We ran SCAN+rVV10 on β-RbSiH3 and found that its mean electron effective mass is 0.73 m_e.
When MgLa2GeO6 [C2/m] is calculated with r²SCAN, the theoretical smallest direct gap is 4.644 eV.
When RhPdCuAl [F-43m, #216] is calculated with WC, the density of states within about 0.2 eV of the Fermi level is 0.282 states/eV per atom and the mean Fermi velocity is 6.221 10⁵ m/s.
When Sn2Se3 [R-3m] is calculated with rVV10 (remark: without LO-TO splitting), the highest zone-center phonon frequency is 188 cm-1.
We ran PET-OMat-S (machine-learned potential) on V8Au [I4/mmm, #139] (+2% biaxial strain in the (001) plane, other dimensions held) and found that its energy relative to the unstrained cell is 12.90 meV/atom and its mean in-plane stress, positive in tension is 7.098 GPa.
When SnTe2 [P-3m1, #164] is calculated with BEEF-vdW, the lowest optical phonon at the zone centre (negative if imaginary) is 89.60 cm⁻¹.
We ran GGA-PBEsol on In4NPAs2 [P3m1, #156] and found that its formation energy is 0.01 eV/atom.
When MoSi2C3 [P3m1, #156] is calculated with WC, the volume is 11.1 Å³/atom.
We ran r2SCAN+D3(BJ) on AlInSi2S6 [Cm] (+2.4% uniaxial strain along [100]) and found that its theoretical band gap is 1.41 eV.
We ran r²SCAN on PbMg2ZnSeTe3 [Amm2, #38] (remark: without LO-TO splitting) and found that its highest zone-center phonon frequency is 221 cm-1.
We ran HSE06+D3(BJ) on WMoS3Se [P3m1, #156] (at 4 GPa) and found that its theoretical band gap is 1.06 eV.
When V5Ni [P2/m] is calculated with optB86b-vdW, the density of states within about 0.2 eV of the Fermi level is 1.257 states/eV per atom.
We ran r²SCAN on Zr6ScGa2C3 [C2/m, #12] (remark: without LO-TO splitting) and found that its highest zone-center phonon frequency is 583 cm-1.
We ran PET-MAD-S 1.6 (machine-learned potential) on Ca2Zn3Se4Te [R3m, #160] and found that its volume is 28.5 Å³/atom.
When K2AuI [Fm-3m, #225] is calculated with HSE, the theoretical band gap is 2.93 eV.
We ran r²SCAN on ZrTi2MoGe2 [P4mm, #99] and found that its resistivity times mean free path, ρλ (along c) is 29.09 10⁻¹⁶ Ω m².
When Cs2Li2SSe [P4mm, #99] is calculated with PET-OMat-S (machine-learned potential), the shear modulus (Hill average) is 11.16 GPa, the Young's modulus (Hill average) is 27.43 GPa, the elastic constant C11 is 35.70 GPa, the elastic constant C12 is 12.37 GPa, the elastic constant C13 is 11.57 GPa and the elastic constant C33 is 18.08 GPa.
We ran r²SCAN on Ga8PAs7 [R3m, #160] (remark: without LO-TO splitting) and found that its highest zone-center phonon frequency is 367 cm-1.
When TiVRu2Si4 [P4/mmm, #123] is calculated with GGA-PBEsol (remark: without LO-TO splitting), the highest zone-center phonon frequency is 380 cm-1.
When RuPSe [P21/c, #14] (+2.25% biaxial strain in the (001) plane, other dimensions held) is calculated with r²SCAN, the lowest optical phonon at the zone centre (negative if imaginary) is 133.8 cm⁻¹.
When ZnNi [R-3m, #166] is calculated with optB86b-vdW, the theoretical band gap is 0.00 eV.
When SrMn2As2 (trigonal CaAl2Si2-type, P-3m1) at ambient pressure is measured, the ordered moment is 3.6 μB (for Mn, neutron diffraction). We ran MS-PBEl on SrMn2As2 [I4/mmm] (at 0.5 GPa) and found that its largest spin moment on one atom is 3.869 μB.
When Ni5SiAs [P4/mmm, #123] is calculated with r²SCAN, the volume is 11.6 Å³/atom.
When TaNbSi2C4 [P3m1, #156] is calculated with TM, the formation energy is 0.08 eV/atom.
Measurements on unstrained BiNbO4 (phase not stated) find a band gap of 2.6 eV. We ran DD-r2SCANH on BiNbO4 [C2, #5] (on the lattice of BiVO4) and found that its theoretical band gap is 5.77 eV.
We ran GGA-PBEsol on InB3Sb4 [Cm, #8] and found that its formation energy is 0.46 eV/atom.
When La2Al3Ge [P-6m2, #187] is calculated with r²SCAN, the volume is 24.7 Å³/atom.
When TiRuTe [F-43m, #216] is calculated with r²SCAN, the static dielectric constant is 29.3.
When V4CoAg [P4/mmm, #123] is calculated with WC (remark: doubtful: it includes the strain energy of another functional's geometry), the formation energy is 0.07 eV/atom.
When ZnSnO3 [C2/m, #12] is calculated with PET-OMat-S (machine-learned potential), the lowest optical phonon at the zone centre (negative if imaginary) is 85.18 cm⁻¹, the mean lattice thermal conductivity at 300 K is 10.29 W/(m K) and the mean lattice thermal conductivity at 300 K with a single isotope of each element is 10.49 W/(m K).
When LaAsO4 [I41/amd, #141] is calculated with r²SCAN, the highest zone-centre vibration of the computed cell is 857.6 cm⁻¹.
When BaZrO3 [I4/mcm, #140] is calculated with HSE06+BSE, the refractive index at 589 nm with excitons is 2.238.